DFT results

Be2Ge2Sb3P in C2 | HSEsol | atomic volume: 22.5 Å³/atom
SrLaZnRuO6 in Pc | DFT (r2SCAN) | TDDFT absorption depth at 30.4 nm: 15.6 nm | TDDFT absorption depth at 58.4 nm: 7.8 nm | TDDFT reflectance at 30.4 nm: 1.88 % | TDDFT reflectance at 58.4 nm: 7.6 %
Sc7P3 in P63mc | r²SCAN+rVV10 | B0: 87 GPa
ordered FeGa0.25Al0.75 in P4/mmm | DFT (r2SCAN) | D_calc: 6.07 g cm⁻³ | energy above the lowest-energy combination of other phases: -5 meV atom⁻¹ | cohesion energy: 4.26 eV/atom | density of states at the Fermi level: 0.22 per eV per atom
Sr2BeO3 in Cmce | a thermal average over PBEsol's bands (fitted to HSE06's) | conduction-band conductivity mass m*σ based on HSE06 band energies: 0.642 m₀
Y4O4S3 (100) in Amm2 | r²SCAN+rVV10 | surface energy γ: 1.26 J/m²
CuMnGaS3 in Cm, temperature: 600 | Boltzmann equation in r²SCAN | mean phonon Γ/ω at 600 K (r2SCAN BTE): 5.80 %
SrCa2Y6O12 in P-6 | hybrid DFT (HSE06) | computed min. direct gap: 4.93 eV
MgAg3 in I4/mmm | DFT (r2SCAN) | room-temperature resistivity: 2.9 uOhm cm
AgGa2AsSe2 in I-4m2 | DFT (r2SCAN) | computed min. direct gap: 0.33 eV
Sb2TeSe2 in C2/m | Boltzmann equation in r²SCAN+rVV10 | off-diagonal share of the lattice thermal conductivity at 300 K from r2SCAN Boltzmann transport: 15.68 % | ratio of largest to smallest principal lattice thermal conductivity at 300 K from the phonon Boltzmann equation at the r²SCAN level: 3.00 | 300 K lattice thermal conductivity (LTC) in the lowest-κ direction from r2SCAN Boltzmann transport calculations: 0.49 W/m·K | mean phonon Γ/ω at 300 K (r2SCAN BTE): 4.75 % | directionally averaged lattice thermal conductivity κL at 300 K from the r2SCAN phonon BTE: 0.94 W/m·K
orthorhombic LaTaO4 | hybrid DFT (HSE06) | computed energy gap: 4.92 eV
ilmenite-type CaSnO3 | r²SCANh | computed energy gap: 4.72 eV [expt.: band gap 4.4 eV (powder, optical absorption)]
ordered Mg0.5Hg0.5O in R-3m | ensemble Monte Carlo (on r²SCAN's valleys corrected by HSE06) | peak electron drift velocity: 1.59 10⁷ cm/s | field strength at which the electron drift velocity rises to 90% of its maximum: 200 kV/cm | μe along the field (Monte Carlo): 270 cm²/Vs | average carrier energy for electrons under a 300 kV/cm applied field: 0.180 eV | mean electron velocity over the first 50 nm of travel (E = 300 kV/cm): 1.58 10⁷ cm/s | electron vd (300 kV/cm): 1.57 10⁷ cm/s
La3IrSn (101) in Pnma | DFT (r2SCAN) | surface energy γ: 0.75 J/m²
SrLaMgTaO6 in Pc | DFT (r2SCAN) | atomic volume: 12.7 Å³/atom
Laves phase RbBi2 (210) | r²SCAN+rVV10 | surface energy γ: 0.36 J/m²
brownmillerite Sr2In2O5 in Ima2 | DFT (r2SCAN) | computed min. direct gap: 1.47 eV
Tl2O3 in Ia-3, (111) surface | r²SCAN+rVV10 | VBM depth below vacuum: 6.52 eV
La3In5O12 in Ia-3d | r²SCAN0 | computed energy gap: 4.84 eV
NaTaS5 in P21/c, (001) surface | DFT (r2SCAN) | surface energy γ: 0.15 J/m²
ScInS3 in R3m, temperature: 300 | Boltzmann equation in r²SCAN+rVV10 | directionally averaged lattice thermal conductivity κL at 300 K from the r2SCAN phonon BTE: 9.97 W/m·K | minimum over directions of the lattice thermal conductivity (LTC) at 300 K using r²SCAN with a dispersion correction: 2.15 W/m·K | ratio of largest to smallest principal lattice thermal conductivity at 300 K from the phonon Boltzmann equation at the r²SCAN level: 6.46 | r2SCAN+vdW average phonon linewidth-to-frequency ratio at 300 K: 1.2 % | off-diagonal share of the lattice thermal conductivity at 300 K from r2SCAN Boltzmann transport: 0.69 %
alpha2-Ti3Al | DFT (r2SCAN) | average interband ε2 from 800 to 2500 nm: 45.8 | mean absorption cross section per unit volume of a small sphere in water at wavelengths from 700 to 1350 nm: 4.9 μm² per μm³ | mean absorption cross section per unit volume of a small sphere in water at wavelengths from 400 to 700 nm: 12.7 μm² per μm³
Y2Ni2Hg in Cmmm | r²SCAN, Reuss's bound at 300 K | r2SCAN Reuss-averaged bulk modulus at 300 K: 81.0 GPa